Computed values

| Formula | Symmetry | Case | Functional | Remark | Result | measured |
|---|---|---|---|---|---|---|
| ZnScMg₂ | P4mm | - | PET-OMat-S (machine-learned potential) | - | Voigt–Reuss–Hill shear modulus 29.63 GPa; modulus of elasticity (Hill average) 73.86 GPa; second-order elastic constant C11 77.45 GPa; second-order elastic constant C12 26.22 GPa; second-order elastic constant C13 41.54 GPa; second-order elastic constant C33 63.60 GPa | - |
| Cd₂MgO₃ | P3̄m1 | -0.75% biaxial strain in the (0001) plane | PET-OMat-S (machine-learned potential) | - | isotropic average of the lattice thermal conductivity tensor at 300 K 4.936 W/(m K); in-plane (⊥ c) lattice thermal conductivity at 300 K 5.151 W/(m K); κ_L along the c axis at 300 K 4.507 W/(m K); lattice thermal conductivity (κ_xx + κ_yy + κ_zz)/3 at 300 K with one isotope per element 4.998 W/(m K) | - |
| Cs2Hg3Hf2S8 | P-1 | - | DFT (PBEsol) | doubtful | hole effective mass m_h* harmonically averaged over directions 3.253 m0 | - |
| ordered Cd₀.₅Zn₀.₅Sn₀.₅Ge₀.₅Se₂ | Pm | - | DFT (r2SCAN) | doubtful | average high-frequency dielectric constant 9.576; direction-averaged n(0) 3.095 | - |
| Hf₃S₄Se₂ | Cm | - | rVV10 | - | volume 23.8 Å^3/atom | - |
| PtRhIrTi | Pmmm | - | vdW-DF3-opt2 | - | volume 14.4 Å^3/atom | - |
| In₂AuAg | P3̄m1 | on the lattice of PdAuIn2 | rSCAN | - | electronic density of states near the Fermi level (within about 0.2 eV) 0.383 states/eV per atom; mean Fermi speed 11.13 10⁵ m/s | - |
| RhClBr₂ | C2/m | - | HSE06+D3 | - | computed band gap 2.78 eV | - |
| W₃V₅ | Cmmm | - | AM05 | - | volume 13.9 Å^3/atom | - |
| ordered In₀.₅Ga₀.₅Te | Cm | - | PET-OMat-S (machine-learned potential) | - | formation energy from the elements -0.29 eV per atom | - |
| TaBa₂NO₃ | Cmcm | - | SCAN | - | computed band gap 1.36 eV | - |
| VTi₃Si₂ | Cmmm | - | hybrid DFT (HSE06) | - | computed band gap 0.00 eV | - |
| BiSbO₃ | Pna2₁ | -3% uniaxial strain along [100] | DFT (r2SCAN) | without LO-TO splitting | top zone-centre optical mode 670 cm-1 | - |
| LuSc3S4F4 | I4mm | - | DFT (PBEsol) | - | polycrystalline longitudinal sound velocity 6.401 km/s; aggregate shear-wave velocity V_S 3.529 km/s; Debye temperature derived from elastic moduli 488.2 K | - |
| TlHBr | Immm | - | AM05 | - | computed band gap 2.71 eV | - |
| tetragonal VLaO₄ | I4₁/amd | +3% uniaxial strain along [001] | SCAN0 | - | computed minimum direct energy gap 5.527 eV | - |
| GeSiC2 | P-6m2 | at 1.5 GPa | HSE06+D3(BJ) | - | computed minimum direct energy gap 2.355 eV | - |
| Pd2AgGa2 | P-3m1 | - | DFT (PBEsol) | without LO-TO splitting | top zone-centre optical mode 226 cm-1 | - |
| SrMgCd5 | I-4m2 | - | PET-MAD-S 1.6 (machine-learned potential) | - | wavenumber of the lowest-lying optical phonon at the Brillouin zone centre (negative if imaginary) 54.86 cm-1 | - |
| CuPdHf | P4/nmm | - | hybrid DFT (HSE06) | - | volume 16.2 Å^3/atom | - |
| Au₂BaGe₂ | I4/mmm | - | mBEEF | - | electronic density of states near the Fermi level (within about 0.2 eV) 0.363 states/eV per atom | - |
| In4TeSe2S | Cm | - | rVV10 | without LO-TO splitting | top zone-centre optical mode 246 cm-1 | - |
| cubic CdS | F4̄3m | +2.25% shear strain between [001] and [110] | PET-OMat-S (machine-learned potential) | - | elastic strain energy 1.064 meV/atom; shear stress σ_s 0.580 GPa | - |
| Al₄Ga₂N₃As₃ | Cm | +1.6% uniaxial strain along [100] | HISS | doubtful: this method may have relaxed the cell to another structure than the given one | computed minimum direct energy gap 1.190 eV; elastic strain energy -5.705 meV/atom; σ_uniaxial (tensile > 0) -4.991 GPa | - |
| Cu₂BeCl₄ | I4̄2m | at 16 GPa | hybrid DFT (HSE06) | - | computed minimum direct energy gap 4.541 eV | - |
| Al2WO6 | P-31m | at 7.5 GPa | hybrid DFT (HSE06) | - | computed band gap 3.88 eV | - |
| ordered In₀.₆Ga₀.₄As₀.₈P₀.₂ | R3m | - | hybrid DFT (HSE06) | - | computed band gap 0.53 eV | - |
| TiW₃ | Fm3̄m | on the lattice of W3Mo | DFT (PBEsol) | - | electron-phonon mass enhancement parameter λ 0.346; electronic MFP λ_e (T = 300 K) 10.10 nm | - |
| GaCaN | P4/nmm | - | DFT (r2SCAN) | - | volume 16.0 Å^3/atom | volume 16.05 Å³/atom (diffraction) |
| SnCa₂P₂ | Cmc2₁ | - | DFT (r2SCAN) | - | volume 24.5 Å^3/atom | - |
| Y₂C electride | - | - | DFT-LDA | - | electronic density of states near the Fermi level (within about 0.2 eV) 0.939 states/eV per atom; mean Fermi speed 2.348 10⁵ m/s | - |
| AuCs₄I₂Cl | P2/m | - | mBEEF | - | volume 54.1 Å^3/atom | - |